| Crystal | Space group | Case | Theory | Remark | Result | lab value |
|---|---|---|---|---|---|---|
| cubic rubidium magnesium fluoride | - | - | vdW-DF | - | lowest optical phonon at the zone centre (negative if imaginary) 154.0 cm⁻¹ | - |
| SnCu | P4/mmm, No. 123 | - | PBEsol+D3(BJ) | - | density of states within about 0.2 eV of the Fermi level 0.363 states/eV per atom | - |
| simple cubic antimony | - | - | PBE+D4 | doubtful | density of states within about 0.2 eV of the Fermi level 0.493 states/eV per atom | - |
| alpha-germanium nitride | - | +1% biaxial strain in the (0001) plane | DFT (LDA) | doubtful | hole mass (harmonic mean over directions) 1.351 m_e | - |
| PtIrSi₂ | P2₁/m, No. 11 | -2.4% biaxial strain in the (001) plane | PET-OMat-S (machine-learned potential) | - | energy relative to the unstrained cell 19.56 meV/atom; mean in-plane stress, positive in tension -8.980 GPa | - |
| orthorhombic tungsten phosphide | - | at 6 GPa | DFT-PBE | - | volume 14.3 Å³/atom | WP (Pnma) at ambient pressure: volume 14.39 Å³/atom (diffraction) |
| Al₅Cu | P3̄m1, No. 164 | -4.5% uniaxial strain along [0001] | DFT-PBEsol | - | lowest optical phonon at the zone centre (negative if imaginary) 33.54 cm⁻¹ | - |
| Zn₃CdS₃Se | R3m, No. 160 | +2% biaxial strain in the (0001) plane | DFT (r2SCAN) | - | theoretical band gap 1.85 eV | - |
| Au₂Ti | I4/mmm, No. 139 | +0.8% biaxial strain in the (001) plane | DFT-PBEsol | - | density of states within about 0.2 eV of the Fermi level 0.607 states/eV per atom; mean Fermi velocity 1.974 10⁵ m/s; spin polarisation near the Fermi level 33.49 %; largest spin moment on one atom 0.217 μB; energy relative to the unstrained cell 1.640 meV/atom; mean in-plane stress, positive in tension 2.175 GPa | - |
| TaSi₄CGe₄ | Cm, No. 8 | - | PET-MAD-S 1.6 (machine-learned potential) | - | bulk modulus 88 GPa | - |
| Ga₁₀Mn₂HfSr | Pmmm, No. 47 | - | DFT-PBEsol | doubtful: it includes the strain energy of another functional's geometry | energy of formation -0.22 eV/atom | - |
| Ca3NCl3 | Pm-3m | - | DFT-PBEsol | - | theoretical band gap 1.38 eV | - |
| Ti₃Lu₄O₁₂ | R3̄, No. 148 | -1% biaxial strain in the (0001) plane | DFT-PBEsol | - | volume 10.9 Å³/atom | - |
| Pt₂Co₂GeSi₃ | Pm, No. 6 | - | DFT-PBEsol | - | volume 13.4 Å³/atom | - |
| ReMgS₄ | P2/m, No. 10 | - | PET-OMat-S (machine-learned potential) | without LO-TO splitting | top optical phonon 358 cm-1 | - |
| Ti3CN2 | P-3m1 | +1% biaxial strain in the (11-20) plane | DFT-PBE | doubtful: the k-mesh, or the interpolation on it, may be too coarse | density of states within about 0.2 eV of the Fermi level 0.398 states/eV per atom | - |
| CdPbH₄ | P4/mmm, No. 123 | - | SCAN | - | density of states within about 0.2 eV of the Fermi level 0.085 states/eV per atom | - |
| GeBi2Te4 | - | sheet | WC | - | theoretical smallest direct gap 0.671 eV | - |
| hcp iridium | P6₃/mmc, No. 194 | +2% biaxial strain in the (0001) plane | DFT (r2SCAN) | doubtful | mean Fermi velocity 4.848 10⁵ m/s; energy relative to the unstrained cell 21.97 meV/atom | - |
| AlInN2 | Cm | - | DFT-PBEsol | - | theoretical smallest direct gap 1.064 eV | Al0.5In0.5N (alloy, wurtzite, P63mc): optical gap 2.56 eV (film, sputtered on sapphire, degenerate n-type 10^20-10^21 cm-3, Burstein-Moss shifted) |
| PbCu₂O₂ | C2/c, No. 15 | - | DFT (r2SCAN) | - | volume 15.1 Å³/atom | volume 15.08 Å³/atom (diffraction) |
| RuHfCaSrO₆ | F4̄3m, No. 216 | - | DFT-PBE | - | density 6.419 g/cm³; mean distance to the nearest neighbour 2.157 Å; lattice constant a 8.045 Å; mean distance from the Ru site to its 6 nearest neighbours 1.976 Å | - |
| VScTe₁₀ | - | sheet, +0.8% biaxial strain in its plane | DFT-PBE | - | mean distance to the nearest neighbour 2.856 Å; height between the outermost atoms 5.381 Å; shortest distance from V to its first shell of neighbours 2.841 Å; longest distance from V to its first shell of neighbours 2.859 Å | - |
| crednerite MnCuO₂ | - | - | PBE+U | not the ground state | net moment 1.00 μB/atom | - |